Computed values

formula	symmetry	case	method	remark	result	observed
(001)-oriented Sr$_2$Bi$_3$ surface	Pnna	film thickness 6.6 Å	DFT (PBEsol)	-	near-Fermi-level density of states (DOS, window half-width ≈ 0.2 eV) 0.548 states/eV per atom	-
Zr$_2$TiSn$_2$Se$_{10}$	P3m1	Zr$_\text{Sn}$ (q = 0) defect (site 1 of 2), relative to the pure elements, supercell of 45 atoms	HSE06+D3(BJ)	doubtful: it includes the strain energy of another functional's geometry	ΔE$_f$ -2.61 eV	-
YbCdSn	P$\bar{6}$2m	-	HSE03	-	calculated E$_{gap}$ 0.00 eV	band gap 0 eV (a metal, no gap)
PbO	Pnma	-	r2SCAN+rVV10	doubtful	effective mass of electrons 0.30 m₀	-
Pb$_2$AuI$_7$	P$\bar{1}$	-	DFT (r2SCAN)	-	calculated largest spacing between adjacent energy levels near the Fermi level 1.180 eV; calculated energy of the lowest unoccupied state relative to the highest occupied state 1.152 eV	-
Al4GaInSb6	#1	neutral Sb vacancy (site 5 of 6), 24-atom supercell, referenced to the pure elements	TPSS	doubtful: it includes the strain energy of another functional's geometry	ΔE$_f$ 2.67 eV	-
Hf$_3$Zr$_4$CN$_6$	P1	B$_\text{N}$ defect (site 1 of 6), 1 in every 12 substituted	DFT-LDA	-	near-Fermi-level density of states (DOS, window half-width ≈ 0.4 eV) 0.283 states/eV per atom	-
CoTeMoO$_6$	P2$_1$2$_1$2	nanosheet, 1-layer slab	DFT (r2SCAN)	not the ground state	total magnetic moment per atom 0.33 μ_B/atom	-
Y$_3$InS	Cmcm	-	HISS	-	near-Fermi-level density of states (DOS, window half-width ≈ 0.4 eV) 0.578 states/eV per atom	-
MgMnSe$_2$O$_8$	I$\bar{4}$m2	Mg$_\text{Se}$ (q = 0) defect (site 2 of 2), periodic cell with 36 atoms	r2SCAN+rVV10	-	total spin magnetic moment of the cell 11 μ_B; largest single-site spin moment (m$_{max}$) 4.555 μ_B	-
Sn2GeSi	Cm	neutral Sn vacancy (next to 3 Ge and 1 Sn), 24-atom cell, from the pure elements	DFT (PBEsol)	-	ΔE$_f$ 2.20 eV	-
(110)-oriented TaMo$_2$ surface	P4/mmm	film thickness 9.0 Å	DFT (r2SCAN)	doubtful	near-Fermi-level density of states (DOS, window half-width ≈ 0.2 eV) 0.700 states/eV per atom	-
(101)-oriented V$_4$GaGe surface	P4/mmm	film thickness 11.7 Å	DFT (r2SCAN)	doubtful	workfunction 3.15 eV	-
SrZn	-	(001) film, about 12 Å thick, with Hg for the outermost Zn	hybrid DFT (HSE06)	-	calculated E$_{gap}$ 0.00 eV	-
RbTl$_2$InBr$_4$	P2/m	Tl$_\text{Br}$ (q = 0) defect (next to 1 In, 2 Rb and 3 Tl), periodic cell with 32 atoms	hybrid DFT (HSE06)	doubtful	calculated largest spacing between adjacent energy levels near the Fermi level 1.295 eV; total spin magnetic moment of the cell 2 μ_B; largest single-site spin moment (m$_{max}$) 0.488 μ_B	-
CuNiO$_2$	C2/m	-	r2SCAN+SOC	doubtful	largest single-site spin moment (m$_{max}$) 1.528 μ_B; magnitude of the largest atomic orbital magnetic moment 0.075 μ_B	-